DFT results

ZrCoZn (No. 63), +1.6% uniaxial strain along [001] by HSE06 => volume 15.3 Å³/atom
TaSi (No. 198) by PBEsol => volume 15.6 Å³/atom
CdZn<sub>2</sub>SSe<sub>2</sub> (No. 8), +1% uniaxial strain along [100] by PBEsol => volume 23.1 Å³/atom
TiHfSSe<sub>3</sub> (No. 156) by r2SCAN+rVV10 => volume 23.0 Å³/atom
NaAlHfPbO<sub>6</sub> (No. 146) by PBEsol => volume 11.9 Å³/atom
BaSrSi (No. 216) by HSE06 => volume 40.1 Å³/atom
Cs2PbCl2I2 (I4/mmm) by PET-OMAD-S (machine-learned potential) => volume 42.6 Å³/atom
KAuF<sub>6</sub> (potassium hexafluoroaurate) (No. 166) by PET-MAD-S 1.6 (machine-learned potential) => volume 15.1 Å³/atom; vs observed: volume = 14.83 Å³/atom (diffraction)
NaGaGeS<sub>4</sub> (No. 82) by HSE06 => volume 24.4 Å³/atom
ZnLa3O (Pm-3m) by PBEsol => volume 24.2 Å³/atom
Be<sub>2</sub>HgZnTe<sub>4</sub> (No. 156) by PBEsol => volume 26.4 Å³/atom
MgBeHg<sub>2</sub>S<sub>4</sub> (No. 121) by r2SCAN+SOC => volume 21.6 Å³/atom
NbRu<sub>2</sub>Al (No. 225), +1.5% uniaxial strain along [111] by MS1 => volume 14.6 Å³/atom; vs observed: unstrained NbRu2Al (Fm-3m): volume = 14.43 Å³/atom (diffraction)
IO<sub>2</sub>F (iodyl fluoride) (No. 9), +3% biaxial strain in the (010) plane by PET-OMat-S+D3(BJ) (machine-learned potential) => volume 16.9 Å³/atom
WAu3 (P63/mmc) by HSE06 => volume 16.9 Å³/atom
Heusler MnFe<sub>2</sub>Si, +0.8% biaxial strain in the (110) plane by PBEsol => volume 10.6 Å³/atom; vs observed: unstrained MnFe2Si (Fm-3m): volume = 10.92 Å³/atom (diffraction)